Computed values

Within optB88-vdW, ZrTeS$_{4}$ in P2/m is found to have a lowest optical phonon at the zone centre (negative if imaginary) of 49.25 cm⁻¹.
Within r2SCAN, CsAgSnCl6 in P312 (+2.25% shear strain between [11-20] and [1-100]) (remark: without LO-TO splitting) is found to have a top optical phonon of 296 cm⁻¹.
Within LAK, RhCu intermetallic in P4/nmm is found to have a calculated band gap of 0.00 eV.
Fe2RuZn3 in P4/mmm was studied in r2SCAN, where its density of states within about 0.2 eV of the Fermi level equals 0.541 states/eV per atom, its spin polarisation near the Fermi level equals -54.09 %, its elastic constant C11 equals 134.8 GPa, its elastic constant C12 equals 167.6 GPa, its elastic constant C13 equals 122.5 GPa and its elastic constant C33 equals 234.2 GPa.
Within r2SCAN, the gold nickel sulfide AuNiS$_{2}$ in R$\bar{3}$m is found to have a density of states within about 0.2 eV of the Fermi level of 0.682 states/eV per atom, a mean Fermi velocity of 3.424 10⁵ m/s, a shear modulus (Hill average) of 31.67 GPa, a Young's modulus (Hill average) of 86.06 GPa, an elastic constant C11 of 128.0 GPa and an elastic constant C12 of 54.61 GPa.
Y4ZrTa3As4 in C2/m was studied in PBEsol, where its elastic Debye temperature equals 320.9 K.
Within TASK, Cu$_{2}$B$_{2}$S$_{3}$Se in C2 is found to have a calculated smallest direct gap of 2.169 eV.
Within CHGNet 0.3.0 (machine-learned potential), Sc$_{3}$Sn intermetallic in P6$_{3}$/mmc (on the lattice of Ti3Sn) (remark: without LO-TO splitting) is found to have a top optical phonon of 290 cm⁻¹.
Within LDA, the copper silicide Cu$_{4}$Si in I$\bar{4}$2m is found to have a density of states within about 0.2 eV of the Fermi level of 0.161 states/eV per atom.
the rubidium lutetium sulfide RbLuS$_{2}$ in P6$_{3}$/mmc (on the lattice of RbScS2) was studied in PBEsol, where its static permittivity equals 11.2.
Al$_{3}$GaPAsSb$_{2}$ in Amm2 was studied in PBEsol, where its lowest optical phonon at the zone centre (negative if imaginary) equals 49.59 cm⁻¹.
Within r2SCAN, the zirconium tin telluride ZrSnTe$_{4}$ in I$\bar{4}$ (on the lattice of TiSnTe4) (remark: doubtful) is found to have a static permittivity of 15.4.
Within PBEsol, TaCoNi intermetallic in Imma is found to have a volume of 12.3 Å³ per atom.
Within SCAN, the magnesium molybdenum oxide MgMoO$_{4}$ in Cmcm is found to have a hole mass (harmonic mean over directions) of 1.349 m_e.
Within PBEsol, RuCoNiAl$_{3}$ intermetallic in P4mm (+1% biaxial strain in the (001) plane) is found to have a resistivity from phonons at 300 K (in the basal plane) of 9.712 μΩ cm, a resistivity from phonons at 300 K (along c) of 11.16 μΩ cm, an electron-phonon coupling constant λ of 0.144 and an electrons' mean free path at 300 K of 20.39 nm.
Within HISS+SOC, GeSi$_{6}$C$_{7}$ in R3m (on the lattice of SnSi6C7) is found to have a calculated band gap of 3.05 eV.
Within PBEsol, ZnCN$_{2}$ in R$\bar{3}$m is found to have a shear modulus (Hill average) of 32.72 GPa, a Young's modulus (Hill average) of 90.18 GPa, an elastic constant C11 of 157.7 GPa, an elastic constant C12 of 70.31 GPa, an elastic constant C13 of 86.54 GPa and an elastic constant C33 of 412.7 GPa.
Within PBEsol, MgAu$_{3}$In$_{2}$ intermetallic in P$\bar{3}$m1 (on the lattice of MgRh3In2) is found to have a density of states within about 0.2 eV of the Fermi level of 0.278 states/eV per atom, a Drude plasma energy (mean over directions) of 8.075 eV, a Drude plasma energy (in the basal plane) of 8.103 eV, a Drude plasma energy (along c) of 8.018 eV, a resistivity times mean free path, ρλ (mean over directions) of 9.671 10⁻¹⁶ Ω m² and a resistivity times mean free path, ρλ (in the basal plane) of 9.549 10⁻¹⁶ Ω m².
CaAl2La in Fm-3m was studied in LDA, where its lowest optical phonon at the zone centre (negative if imaginary) equals 164.2 cm⁻¹.
Within PBEsol, BaMgGe in Pnma is found to have a volume of 27.3 Å³ per atom. Measurements on BaMgGe (P4/nmm) find a volume of 28.42 Å³/atom (diffraction).
Within PET-OMat-S (machine-learned potential), PdPt$_{3}$Ag intermetallic in C2/c is found to have a lowest optical phonon at the zone centre (negative if imaginary) of 60.41 cm⁻¹.
Nb$_{3}$Ru intermetallic in Pm$\bar{3}$n was studied in PBEsol, where its volume equals 16.6 Å³ per atom.
Within r2SCAN, the calcium lead selenide CaPb$_{3}$Se$_{4}$ in Cmmm is found to have an energy of formation of -1.08 eV per atom.
the magnesium zirconium selenide MgZrSe$_{2}$ in P6$_{3}$/mmc was studied in SevenNet-l3i5 (machine-learned potential), where its bulk modulus equals 81 GPa.